Calculated properties

Task: estimate the r2SCAN+D3(BJ)-ATM result for CHf2O in R3m (remark: doubtful).
Answer: avg. Fermi velocity vF 3.395 10⁵ m/s

Q: What does DFT-r2SCAN give for Ni2Si2Zr in I4/mmm?
A: The mean atomic volume is 14 Å³/atom.
In the lab, it shows a volume of 13.61 Å³/atom (diffraction).

Q: What does DFT-PBEsol give for Al2PSb in P-4m2 (+1.2% uniaxial strain along [110])?
A: The avg. transverse strain εT is -0.399 %.

Task: estimate the DFT-r2SCAN result for TiW2Al in P4/mmm.
Answer: ρ(300 K) 17 micro-ohm cm

Q: What does PET-OMAD-S (machine-learned potential) give for CaP2Rh2 in I4/mmm?
A: The elastic stiffness c44 is 81.12 GPa, the VRH Poisson's ratio is 0.270, the aggregate compressional wave velocity VP is 6.006 km/s, the aggregate shear-wave velocity VS is 3.372 km/s and the Debye temperature from elastic constants is 450.4 K.

Task: estimate the PET-OMAD-S (machine-learned potential) result for Al4NiOs3 in Im-3m.
Answer: mean atomic volume 13 Å³/atom

Q: What does DFT-PBEsol give for CHfTa in P3m1 (remark: without LO-TO splitting)?
A: The top zone-centre optical mode is 615 cm-1.

Task: estimate the PET-OMat-S (machine-learned potential) result for argutite (germanium(IV) oxide) (under biaxial strain of +0.5% in the (001) plane).
Answer: mean atomic volume 10 Å³/atom
Experiment gives unstrained GeO2 (P42/mnm) a volume of 9.26 Å³/atom (diffraction).

Task: estimate the DFT-PBEsol result for L12 Ir3Zr in Pm-3m.
Answer: ρ(300 K) 10 micro-ohm cm

Q: What does DFT-r2SCAN give for B1 yttrium monosulphide (-1% [110] uniaxial strain)?
A: The wavenumber of the lowest-lying optical phonon at the Brillouin zone centre (negative if imaginary) is 289.7 cm-1, the λ is 0.735 and the electronic mean free path ℓ at 300 K is 4.093 nm.

Task: estimate the PBEsol on HSE06 bands with spin–orbit coupling result for GaAlN2 in P3m1 (-1.2% biaxial strain in the (0001) plane).
Answer: electron mobility averaged over all directions at 300 K 1011 cm²/(V s), average electron mobility in the strained plane at 300 K 1042 cm²/(V s), out-of-plane component of the electron mobility μn under in-plane strain (300 K) 947.5 cm²/(V s), μp at 300 K (isotropic average) 44.23 cm²/(V s), mean mobility of holes parallel to the strained plane at 300 K 56.41 cm²/(V s) and 300 K hole mobility in the direction normal to the strained plane 19.87 cm²/(V s)
In experiments on Al0.5Ga0.5N (alloy, P63mc), the electron mobility is 33.6 cm²/(V s) (film, doped, 1.4e+18 carriers per cm³, 295 K, Hall mobility, van der Pauw Hall effect). In experiments on Al0.5Ga0.5N (alloy, wurtzite, P63mc), the hole mobility is 2.7 cm²/(V s) (film, 2.2e+17 carriers per cm³, p-type, Mg-doped, on AlN/sapphire template).

Task: estimate the PET-OMAD-S (machine-learned potential) result for Al2NP in P3m1.
Answer: bulk modulus K 111 GPa